Formula & Symmetry & Theory & Result & lab value \\
\hline
NaCl-type InTe & - & vdW-DF2 & a 6.579 angstrom & a = 6.16 Å (diffraction) \\
KPb2Cl5 & P21/c & revPBE, Reuss's bound, as under hydrostatic pressure & bulk elastic modulus 6 GPa & - \\